{"formula": "Mo2CrV2", "sg": "I4mm", "xc": "MACE-MPA-0 (machine-learned potential)", "volume [Å³ per atom]": 14.0}
{"formula": "NbS2", "sg": "R-3m", "xc": "GFN1-xTB (tight binding)", "D(E) averaged from about 0.2 eV below to about 0.2 eV above EF [states/eV per atom]": 1.087, "average band velocity magnitude at EF [10⁵ m/s]": 1.945}
{"formula": "Al4CdP4Te", "sg": "R3m", "xc": "HSE06", "volume [Å³ per atom]": 22.7}
{"formula": "NbZrCN", "sg": "Pmm2", "xc": "r2SCAN+D3(BJ)-ATM+SOC", "computed E_gap [eV]": 0.00}
{"formula": "Zn2SnTl2Te4", "sg": "C2/m", "case": "in the Cs2SnZn2Te4 lattice", "xc": "HSE06", "computed E_gap [eV]": 1.14}
{"formula": "Be2HgCd2Se5", "sg": "R3m", "xc": "PBEsol", "computed lowest direct bandgap [eV]": 0.456}
{"formula": "RaLi2SiS4", "sg": "I-42m", "xc": "r2SCAN", "remark": "without LO-TO splitting", "maximum zone-center phonon frequency (no LO-TO splitting) [1/cm]": 506}
{"formula": "Zn2PdAg", "sg": "P4/mmm", "xc": "r2SCAN", "D(E) averaged from about 0.2 eV below to about 0.2 eV above EF [states/eV per atom]": 0.313, "polarization-averaged intraband plasma energy [eV]": 8.281, "intraband plasma frequency ωp (E ∥ ab) [eV]": 8.478, "Drude plasma energy ħω_p along the c axis [eV]": 7.874, "orientationally averaged ρλ figure of merit [10⁻¹⁶ Ω m²]": 8.076, "product of resistivity and electron mean free path in the ab plane [10⁻¹⁶ Ω m²]": 7.904}
{"formula": "HfTiBS", "sg": "P-3m1", "xc": "PBEsol", "bulk modulus [GPa]": 161}
{"formula": "Cu2BaBP", "sg": "I4mm", "case": "in the BaIr2BP lattice", "xc": "vdW-DF", "D(E) averaged from about 0.2 eV below to about 0.2 eV above EF [states/eV per atom]": 0.452}
{"formula": "CsAlTe2", "sg": "C2", "xc": "PBEsol", "GH [GPa]": 3.47, "Young's modulus (Voigt–Reuss–Hill average) [GPa]": 9.27, "ν_VRH": 0.335, "longitudinal acoustic velocity (polycrystalline average) [km/s]": 1.925, "polycrystalline transverse sound velocity [km/s]": 0.960}
{"formula": "A-type La2O3", "measured": "La2O3 (Ia-3): volume = 18.62 Å³/atom (diffraction)", "xc": "vdW-DF2", "volume [Å³ per atom]": 17.6}
{"formula": "D022 Ni3Mo", "xc": "SevenNet-0 (machine-learned potential)", "GH [GPa]": 60.14, "Young's modulus (Voigt–Reuss–Hill average) [GPa]": 165.6, "elastic stiffness constant C11 [GPa]": 254.7, "elastic stiffness constant C12 [GPa]": 209.7, "elastic stiffness constant C13 [GPa]": 201.8, "elastic stiffness constant C33 [GPa]": 285.8}
{"formula": "Ca3S2Se", "sg": "P-3m1", "xc": "PBEsol", "computed lowest direct bandgap [eV]": 2.723}
{"formula": "NaRb2CsF4", "sg": "Imm2", "xc": "PBE0", "volume [Å³ per atom]": 22.3}
{"formula": "stannite ZnCu2SiSe4", "xc": "PBEsol", "remark": "doubtful", "directionally averaged lattice thermal conductivity κL at 300 K [W/mK]": 6.412, "lattice thermal conductivity κ⊥ (normal to c) at 300 K [W/mK]": 6.569, "phonon thermal conductivity along the c-axis at 300 K [W/mK]": 6.100, "directionally averaged lattice thermal conductivity at 300 K without isotope scattering [W/mK]": 6.512}
{"formula": "Zn2AuY3", "sg": "P4/mmm", "xc": "PBEsol", "computed E_gap [eV]": 0.00}
{"formula": "Fe5Si", "sg": "Cmmm", "xc": "r2SCAN+rVV10", "D(E) averaged from about 0.2 eV below to about 0.2 eV above EF [states/eV per atom]": 0.547, "spin polarisation in the vicinity of the Fermi level [%]": -35.24, "max. atomic spin moment ms [μ_B]": 2.767}
{"formula": "C16 NiZr2", "sg": "I4/mcm", "case": "uniaxial strain ε = +1.5% along [110]", "xc": "PET-OMat-S (machine-learned potential)", "strain energy per atom [meV atom⁻¹]": 0.219, "uniaxial stress (tension positive) [GPa]": 0.243}
{"formula": "TlCsO2", "sg": "R3m", "xc": "r2SCAN", "volume [Å³ per atom]": 18.5}
{"formula": "GaInS2", "sg": "C2/c", "xc": "MACE-MPA-0 (machine-learned potential)", "volume [Å³ per atom]": 26.5}
{"formula": "Rb2HSeI", "sg": "P21/m", "xc": "PET-OMAD-S+D3(BJ) (machine-learned potential)", "remark": "doubtful: it relaxed to a cell whose proportions differ from the given one's by over 8%; without LO-TO splitting", "maximum zone-center phonon frequency (no LO-TO splitting) [1/cm]": 2279}
{"formula": "GaYLaSi", "sg": "F-43m", "xc": "r2SCAN", "volume [Å³ per atom]": 24.3}
{"formula": "zinc-blende ZnSe", "sg": "F-43m", "case": "shear strain of +2.25% between the [110] and [001] directions", "measured": "unstrained ZnSe (F-43m): band gap = 2.6 eV (0 K)", "xc": "HSE06", "computed E_gap [eV]": 2.36}
{"formula": "Mg4BaGeSi2", "sg": "P4/mmm", "xc": "HISS+SOC", "D(E) averaged from about 0.2 eV below to about 0.2 eV above EF [states/eV per atom]": 0.069}
{"formula": "Nb2V2CN", "sg": "P3m1", "xc": "PBEsol", "remark": "without LO-TO splitting", "maximum zone-center phonon frequency (no LO-TO splitting) [1/cm]": 661}
{"formula": "CsRbCdMg2O4", "sg": "Cm", "xc": "DD-RSH-CAM", "computed lowest direct bandgap [eV]": 4.641}
{"formula": "ZnBaOTe", "sg": "P63mc", "xc": "PBEsol", "Debye temperature derived from elastic moduli [K]": 228.9}
{"formula": "Fe3Ir3CrV", "sg": "P-6m2", "xc": "optB88-vdW", "remark": "doubtful", "magnetic moment per atom [μB per atom]": 0.42}
{"formula": "ZnRu2W", "sg": "Fm-3m", "case": "at 7.5 GPa", "xc": "vdW-DF3-opt1", "D(E) averaged from about 0.2 eV below to about 0.2 eV above EF [states/eV per atom]": 0.156, "average band velocity magnitude at EF [10⁵ m/s]": 5.262}
{"formula": "Si2CGe", "sg": "Pmm2", "case": "uniaxial strain ε = -2.25% along [010]", "xc": "PBEsol", "computed E_gap [eV]": 0.00}
{"formula": "MoTa3N4", "sg": "P-6m2", "xc": "HISS+SOC", "volume [Å³ per atom]": 10.4}